First-principles data

As measured, KC2O2N5 (P-1) has a volume of 12.72 Å³/atom (100 K, diffraction). Within r2SCAN meta-GGA, KC2O2N5 [P-1] is found to have a cell volume per atom of 13.0 Å³/atom.

Hf2MoAl3 [R-3m] was studied in r2SCAN meta-GGA, where its cell volume per atom equals 17.4 Å³/atom.

MnIrCl6 [C2] was studied in r2SCAN meta-GGA, where its cell volume per atom equals 23.9 Å³/atom.

PbDy2S4 [Pnma] was studied in HSE06 hybrid DFT, where its cell volume per atom equals 24.7 Å³/atom.

When Nb3Ga (Pm-3n) is measured, the volume is 17.21 Å³/atom (diffraction). A15 Nb3Ga was studied in r2SCAN meta-GGA, where its cell volume per atom equals 17.2 Å³/atom.

wurtzite-derived zinc titanium nitride was studied in r2SCAN meta-GGA, where its cell volume per atom equals 12.0 Å³/atom.

Mg4ZnSe5 [R3m] was studied in r2SCAN meta-GGA, where its cell volume per atom equals 25.6 Å³/atom.

In experiments on AgI (P6mm), the volume is 34.45 Å³/atom (diffraction). silver(I) iodide (AgI) [P63mc] was studied in r²SCAN+rVV10, where its cell volume per atom equals 31.8 Å³/atom.

Within r2SCAN meta-GGA, Zr3S4 [Cmmm] is found to have a cell volume per atom of 19.7 Å³/atom.

Pb3CdSe4 [R-3m] was studied in r²SCAN+rVV10, where its cell volume per atom equals 27.3 Å³/atom.

Within r2SCAN meta-GGA, DyTiFe5Co6 [Imm2] is found to have a cell volume per atom of 12.8 Å³/atom.

Ta2Ru3Pd3 [Pmmm] was studied in DFT (PBEsol), where its cell volume per atom equals 14.5 Å³/atom.

In the lab, LiBr (Fm-3m) shows a volume of 20.81 Å³/atom (diffraction). Within HSE06 hybrid DFT, wurtzite lithium bromide is found to have a cell volume per atom of 25.2 Å³/atom.

Within r2SCAN meta-GGA, CaAu4Cd2 [I4/mmm] is found to have a cell volume per atom of 20.3 Å³/atom.

Experimentally, SrAu2O4 (I41/a) has a volume of 13.88 Å³/atom (diffraction). Within r2SCAN meta-GGA, SrAu2O4 [I41/a] is found to have a cell volume per atom of 14.0 Å³/atom.

Ca3InO [Pm-3m] was studied in r2SCAN meta-GGA, where its cell volume per atom equals 23.0 Å³/atom.

Within r2SCAN meta-GGA, Li5ScO4 [Pbca] is found to have a cell volume per atom of 10.0 Å³/atom.

Within r2SCAN meta-GGA, Y4ZrN5 [I4/m] is found to have a cell volume per atom of 14.0 Å³/atom.

Within DFT (PBEsol), Ga8Se [I4/mmm] is found to have a cell volume per atom of 18.5 Å³/atom.

Within r2SCAN meta-GGA, TiMo [Pm-3m] (non-spin-polarized) is found to have a cell volume per atom of 15.7 Å³/atom.

KNdGeS4 [P21] was studied in r²SCAN+rVV10, where its cell volume per atom equals 25.7 Å³/atom.

Ag3SbO4 [P4122] was studied in HSE06 hybrid DFT, where its cell volume per atom equals 14.1 Å³/atom.

Within r2SCAN meta-GGA, CaTh4As5 [Immm] is found to have a cell volume per atom of 27.2 Å³/atom.

Within r²SCAN+rVV10, Sc4IrIn3 [P4/mmm] is found to have a cell volume per atom of 20.7 Å³/atom.